orthorhombic CsAgF₅ (space group Cmmm) was studied in r2SCAN, where its cell volume per atom equals 18 Å³ per atom.
tetragonal Sr₂MnRuO₆ (space group I4/m) was studied in r2SCAN+rVV10, where its cell volume per atom equals 12 Å³ per atom.
monoclinic CuCoO(PO₄) (space group C2/c) was studied in r2SCAN+U, where its cell volume per atom equals 11 Å³ per atom.
rhombohedral Bi2Te3 (space group R-3m) was studied in vdW-DF-cx, where its cell volume per atom equals 34 Å³ per atom. Experiment gives Bi2Te3 (R-3m) a volume of 33.87 Å³/atom (diffraction).
orthorhombic CsNiPd₄As₃ (space group Cmcm) was studied in r2SCAN, where its cell volume per atom equals 19 Å³ per atom.
orthorhombic In₂Po₂Te (space group Imm2) was studied in r2SCAN+rVV10, where its cell volume per atom equals 38 Å³ per atom.
cubic Ta₂WRh (space group Fm3̄m) was studied in r2SCAN, where its cell volume per atom equals 16 Å³ per atom.
Within r2SCAN+U, monoclinic FeNbV₂O₈ (space group P2) is found to have a cell volume per atom of 10 Å³ per atom.
Within r2SCAN+U, orthorhombic MnGeCl₄ (space group Fdd2) is found to have a cell volume per atom of 24 Å³ per atom.
Within r2SCAN+rVV10, trigonal AuI (space group P3̄1m) is found to have a cell volume per atom of 34 Å³ per atom. When AuI (P42/ncm) is measured, the volume is 32.48 Å³/atom (diffraction).
rhombohedral BaHf(BO₃)₂ (space group R3̄) was studied in PBE, where its cell volume per atom equals 13 Å³ per atom. When BaHf(BO3)2 (R3c) is measured, the volume is 13.00 Å³/atom (295 K, diffraction).
Within r2SCAN, orthorhombic WRu₈Pt (space group Amm2) is found to have a cell volume per atom of 14 Å³ per atom.